DFT results

LDA run on Al2PAs (R3m, #160) finished: calculated minimum direct energy gap = 1.965 eV
PET-OMat-S (machine-learned potential) run on NdLaH6 (R-3m, #166), -1% uniaxial strain along [11-20] finished: V/N = 10 Å^3/atom
PBEsol run on GeZr2NbO8 (P-4m2, #115) finished: V/N = 11 Å^3/atom
LDA run on Ga4N3Cl3, sheet, -1% uniaxial strain along a shortest lattice vector (remark: doubtful) finished: ionization potential = 6.8 eV
RPBE run on rhombohedral GeTe, +2.4% uniaxial strain along [0001], other dimensions held finished: lowest optical phonon frequency at Γ (imaginary shown as negative) = 109.9 cm⁻¹
SCAN run on AlGa2LuO6 (Cm, #8) (remark: doubtful: it includes the strain energy of another functional's geometry) finished: formation enthalpy = -2.8 eV atom⁻¹
MACE-MPA-0 (machine-learned potential) run on ScPO4 (I-4, #82) finished: V/N = 21 Å^3/atom; vs experiment: ScPO4 (I41/amd): volume = 10.50 Å³/atom (diffraction)
PBEsol run on PtPdSi2 (Pmn2_1, #31) finished: near-Fermi-level density of states (DOS, window half-width ≈ 0.2 eV) = 0.259 states/eV per atom
HSE06@PBE run on Pb2AsTaO6 (Amm2, #38), +2% uniaxial strain along [001] finished: calculated band gap = 1.7 eV
SevenNet-0 (machine-learned potential) run on Al4W (I4/m, #87), -1.2% biaxial strain in the (100) plane finished: V/N = 15 Å^3/atom
PBEsol run on NiCo2RuSi8 (Cm, #8), +2.25% shear strain between [001] and [010] finished: calculated band gap = 0.0 eV
PBEsol run on MoTiN2 (Pmm2, #25), +2% biaxial strain in the (100) plane, other dimensions held finished: mean nearest-neighbour distance = 2.155 angstrom, shortest N–neighbor distance in the first coordination shell = 2.150 angstrom, longest N bond length in the first coordination shell = 2.178 angstrom
rigid-ion Morse (force field) run on AlScO3 (C2/m, #12), +0.75% biaxial strain in the (001) plane finished: strain-induced change in total energy = 1.314 meV per atom, mean in-plane stress σ_∥ (positive = tensile) = 2.636 GPa
PBE run on Ni3CoSi4 (Pm, #6) finished: mass density = 5.954 g/cm3, mean nearest-neighbour distance = 2.278 angstrom, lattice parameter a = 5.165 angstrom, length of lattice vector b = 3.295 angstrom, cell parameter along the c axis = 5.692 angstrom, conventional-cell β = 90.17 deg
LDA run on TiCoNiAg (P4mm) finished: magnetization M = 0.0 μB per atom
LDA run on BaMn2As2 (I4/mmm), +0.5% biaxial strain in the (001) plane (remark: doubtful) finished: near-Fermi-level density of states (DOS, window half-width ≈ 0.2 eV) = 0.353 states/eV per atom
PBE run on Mo2S2SeTe (P3m1) (remark: doubtful: it includes the strain energy of another functional's geometry) finished: formation enthalpy = -0.6 eV atom⁻¹
PBE run on LuY3La2O9 (Cm, #8), -1% biaxial strain in the (100) plane finished: V/N = 15 Å^3/atom
PBEsol run on GeSc2Te4 (I-4m2, #119) (remark: without LO-TO splitting) finished: highest phonon wavenumber at q = 0 (without LO–TO splitting) = 218 cm⁻¹
r2SCAN run on D019 GaTi3 (P6_3/mmc, #194), +0.75% uniaxial strain along [11-20] finished: lattice parameter a = 5.678 angstrom, cell parameter along the c axis = 4.613 angstrom, mass density = 5.470 g/cm3, mean nearest-neighbour distance = 2.781 angstrom, shortest Ti–neighbor distance in the first coordination shell = 2.773 angstrom, longest Ti bond length in the first coordination shell = 2.954 angstrom; vs experiment: unstrained GaTi3 (D0_19 (Ni3Sn type), P63/mmc): a = 5.76 Å
HSEsol run on HfTiS4 (P-3m1) finished: calculated band gap = 0.8 eV
PBE run on CrHg2O4 (I4/mmm, #139) finished: near-Fermi-level density of states (DOS, window half-width ≈ 0.2 eV) = 0.330 states/eV per atom, spin polarization near E_F = 22.17 %, largest local magnetic moment (spin contribution) = 1.062 Bohr magnetons
PBE+rVV10L run on FeZn3Ni3Ge (P4mm) finished: magnetization M = 0.4 μB per atom
HSEsol run on W3MoS8, sheet finished: ionization potential = 6.2 eV
PET-OMAD-S (machine-learned potential) run on VSiC2 (P3m1, #156), -0.8% biaxial strain in the (0001) plane finished: strain-induced change in total energy = 1.737 meV per atom, mean in-plane stress σ_∥ (positive = tensile) = -3.224 GPa
PBE run on AgCoRu2 (Pmmm, #47) finished: V/N = 14 Å^3/atom
PBE+D3(BJ) run on In5PAs4 (I-4, #82), -3% uniaxial strain along [100], other dimensions held finished: calculated band gap = 0.0 eV
PBE run on RuPtNi2Si4 (Pm), +3% uniaxial strain along [100] finished: longest Pt bond length in the first coordination shell = 2.942 angstrom, avg. transverse strain ε_T = -1.153 %
SevenNet-0+D3(BJ) (machine-learned potential) run on Zn4CdMg3O8 (Pm, #6) finished: lowest optical phonon frequency at Γ (imaginary shown as negative) = 63.94 cm⁻¹
LDA run on ZrSiSe4 (Cmmm, #65) finished: calculated band gap = 0.0 eV
PET-OMat-S (machine-learned potential) run on Ru6NbTa (P4/mmm, #123), -0.75% uniaxial strain along [100] finished: V/N = 15 Å^3/atom
rev-vdW-DF2 run on AlBP2 (C2/m, #12) finished: V/N = 16 Å^3/atom